## Li3PS4 (space group I-42m, No. 121), +1.5% biaxial strain parallel to (110)
PBE+D3(BJ) results
computed direct band gap: 2.748 eV

## AuPt3 (space group Pm-3m, No. 221)
EAM (force field) results
lowest ω_opt(Γ) (< 0 if imaginary): 85.78 cm⁻¹

## WNbTiHfN4 (space group P2/m, No. 10)
PET-OMat-S (machine-learned potential) results
Hill shear modulus: 112.8 GPa
E_VRH: 300.0 GPa
Voigt-Reuss-Hill Poisson ratio ν_VRH: 0.330
longitudinal sound speed in the polycrystalline material: 6.390 km/s
polycrystalline transverse sound velocity: 3.222 km/s
θD from the mean sound velocity: 488.4 K

## ordered Ge0.75Si0.25 (space group P-3m1, No. 164), +1% biaxial strain parallel to (11-20)
DFT-LDA results
perpendicular strain ε⊥ along the (11-20) normal: -0.480 %

## AlGa3Sb2As2 (space group Cm, No. 8)
PET-MAD-S 1.6 (machine-learned potential) results
enthalpy of formation: -0.3 eV atom⁻¹

## Sb2Se3 (space group C2/m, No. 12)
PBE+D3(BJ) results
enthalpy of formation: -0.2 eV atom⁻¹
lab value: Sb2Se3 (Pnma): formation enthalpy -30.5 kcal/mol (298 K, high-temperature calorimetry)

## V2TiZrO8 (space group Cm, No. 8)
GGA-PBE results
largest local magnetic moment (spin contribution): 0.923 μ_B

## ordered Mg0.4Zn0.6O (space group Cm, No. 8), -0.5% biaxial strain parallel to (001)
r²SCAN results
ΔE vs. the undeformed cell: 0.275 meV per atom
average in-plane normal stress (+ tensile, − compressive): -0.710 GPa

## β1-AlCu3 (space group Fm-3m, No. 225)
LAK results
density of states within about 0.2 eV of the Fermi energy: 0.262 states/eV per atom
⟨vF⟩: 12.11 10⁵ m/s
relative energy E_rel (reference: Pmmm structure): -28.03 meV per atom

## CdZn3Mg2O6 (space group Cm, No. 8), +1.5% axial strain in the [010] direction
SevenNet-0+D3(BJ) (machine-learned potential) results
mean atomic volume: 13 Å³ per atom

## NaAu4Sb2 (space group R-3m)
SevenNet-0 (machine-learned potential) results
enthalpy of formation: -0.2 eV atom⁻¹

## Al7NiPt2Ru4 (space group P4mm, No. 99)
MACE-MPA-0 (machine-learned potential) results
remark: without LO-TO splitting
highest-frequency Γ mode without LO–TO splitting: 363 cm⁻¹

## AlGaNAs (space group R3m, No. 160), +1.5% biaxial strain parallel to (0001)
DFT-LDA results
density of states within about 0.2 eV of the Fermi energy: 0.130 states/eV per atom

## TiSnPb2O6 (space group P4mm, No. 99)
r²SCAN results
computed direct band gap: 2.793 eV

## TaHfO4 (space group P-4m2, No. 115)
SevenNet-0 (machine-learned potential) results
lowest ω_opt(Γ) (< 0 if imaginary): 77.19 cm⁻¹

## thortveitite-type In2Ge2O7 (space group C2/m), +1.6% uniaxial strain along [100], other dimensions held
HSE06@PBE results
computed energy gap: 3.4 eV
lab value: unstrained In2Ge2O7 (C2/m): band gap 4.43 eV

## Ga2TeSe (space group P-6m2), -3% uniaxial strain along [1-100], other dimensions held
r2SCAN+rVV10 results
computed energy gap: 0.7 eV
lab value: GaTe0.5Se0.5 (alloy, monoclinic, C2/m): band gap 1.8 eV (nanostructure, photoluminescence)

## W4V3N7 (space group P3m1, No. 156)
GGA-PBEsol results
mean atomic volume: 9 Å³ per atom

## Sn2Cs2Cl5Br (space group Cmmm, No. 65)
AM05 results
conduction-band effective mass: 0.12 mₑ

## KAlMo2O8 (space group P-3m1), +2.4% biaxial strain in the (0001) plane, other dimensions held
DFT-LDA results
hole effective mass (harmonic mean over directions): 2.901 mₑ

## SiPCl (space group Ima2, No. 46), at 1 GPa
HSE06@PBE results
computed energy gap: 2.1 eV

## NiPdFe6 (space group P4/mmm, No. 123), -4.5% biaxial (001) strain at constant perpendicular cell length
GGA-PBEsol results
computed energy gap: 0.0 eV

## TiZrBa2O6 (space group P4/mmm, No. 123), -1.5% axial strain in the [001] direction
rigid-ion Morse (force field) results
ΔE vs. the undeformed cell: 2.578 meV per atom
uniaxial stress (tension positive): -4.061 GPa

## GeSb2Se4 (space group I-4m2, No. 119)
GGA-PBEsol results
remark: doubtful: it includes the strain energy of another functional's geometry
enthalpy of formation: -0.2 eV atom⁻¹